Simulation summary

formula	space group	case	experiment	method	remark	result
La₇Os₄C₉	#12	-	-	r2SCAN meta-GGA	-	volume 18.3 Å^3/atom
Ga₂SiTe	#122	-	-	HSE06 hybrid DFT	-	computed minimum direct energy gap 1.54 eV
Ta₅Sn₄	#87	-	-	r2SCAN meta-GGA	-	formation enthalpy 0.12 eV per atom
DyTaC2	R-3m	(10-14) surface	-	r2SCAN meta-GGA	-	surface energy 1.36 J/m^2
V₁₆Se₁₅S	#42	-	-	r2SCAN meta-GGA	-	net magnetic moment μ 0.00 μB/atom
CuHg₂Te₃(141) surface	#44	-	-	r2SCAN meta-GGA	-	surface energy 0.25 J/m^2
titanium disulfide	#166	-	TiS2 (P-3m1): band gap = 0.3 eV (give or take 0.1, an indirect gap, at an unstated temperature, by angle-resolved photoemission, on a nearly stoichiometric sample)	QSGW	-	computed bandgap energy 0.67 eV
SrLaCl₅(110) surface	#15	-	-	r2SCAN meta-GGA	-	surface energy 0.24 J/m^2
Al₄SbAs₃	#215	point defect Se_As	-	a hydrogen-like model (on r2SCAN+rVV10's band mass)	a hydrogen-like estimate	HSE06 donor ionization energy 0.03 eV; deepest defect transition level measured from the nearer of the VBM and CBM (HSE06) 0.03 eV
ZrTaTc₂(331) surface	#225	-	-	r2SCAN meta-GGA	-	surface energy 2.90 J/m^2
WRuP	#62	-	-	r2SCAN meta-GGA	-	mass per unit volume 13.02 g/cm3; signed distance to the hull of all other phases (positive above) 58 meV atom⁻¹; cohesive energy 6.25 eV per atom; electronic DOS g(EF) 0.70 per eV per atom
Ti₃NbAl₂	#164	-	-	r2SCAN meta-GGA	-	shear modulus μ 68 GPa; elastic modulus 175 GPa
NdTeSe2	Cmcm	(010) surface	-	r2SCAN+rVV10	-	surface energy 0.18 J/m^2
CuAu-ordered InGaSb₂	#115	point defect Si_Sb	-	the study of a defect (r2SCAN+rVV10, against HSE06's band edges)	-	ΔEf of the defect at midgap under optimal growth conditions for its formation 0.45 eV
Hf2Be2In	P4/mbm	(211) surface	-	r2SCAN meta-GGA	-	surface energy 2.17 J/m^2
V₂Mo₂C₃(101) surface	#12	-	-	r2SCAN meta-GGA	-	surface energy 2.02 J/m^2
MnSI	#59	-	-	r2SCAN+rVV10	-	exfoliation energy (E_exf) 16.0 meV/Å²
K3GaTe3	P21/c	-	-	HSE06 hybrid DFT	-	computed bandgap energy 2.32 eV
Pd₃₂N	#221	non-spin-polarized	-	r2SCAN meta-GGA	-	computed bandgap energy 0.00 eV
Cu₃VSe₂S₂(110) surface	#35	-	-	r2SCAN meta-GGA	may be polar	surface energy 0.67 J/m^2
Fe5Zn4	I4/mmm	-	-	r2SCAN meta-GGA	-	formation enthalpy 0.01 eV per atom
HfRhSi	#62	dilute Tc impurity	-	r2SCAN meta-GGA	-	Tc solution energy E_sol -0.73 eV; E_sol(Tc) at the solubility limit 0.06 eV; change in supercell volume due to one Tc atom 1.6 Å3
BiCu8Mg4Ge4Te15	Cm	-	-	HSEsol	-	mass per unit volume 5.64 g/cm3; signed distance to the hull of all other phases (positive above) 58 meV atom⁻¹
PbTiO₄	#109	point defect Va_Ti[0]	-	r2SCAN+rVV10	-	net moment change per monovacancy (ΔM_vac) 2 Bohr magnetons